r2SCAN run on monoclinic RbY₂BiAl₂Ti₂O₁₂ (Cm) finished: shear modulus = 94 GPa, Young modulus = 234 GPa
HSE06 run on stannite Cu₂ZnGeSe₄ finished: theoretical minimum vertical gap between the valence and conduction bands = 0.88 eV, theoretical band gap including spin-orbit coupling = 0.80 eV, calculated density = 5.45 g cm⁻³, energy above the convex hull of competing phases = 7 meV per atom; vs measured: density 5.54 g/cm³ (tetragonal stannite, calculated from X-ray cell); Cu2ZnGeSe4 (tetragonal): band gap 1.63 eV; Cu2ZnGeSe4 (I-4): band gap 1.38 eV (powder, diffuse reflectance)
r2SCAN run on La2O2Te (I4/mmm) finished: net spin moment = 0.00 μB/atom
r2SCAN+rVV10 run on monoclinic Ge₇P₁₆Se₇ (Pm) finished: volume = 22.0 A^3/atom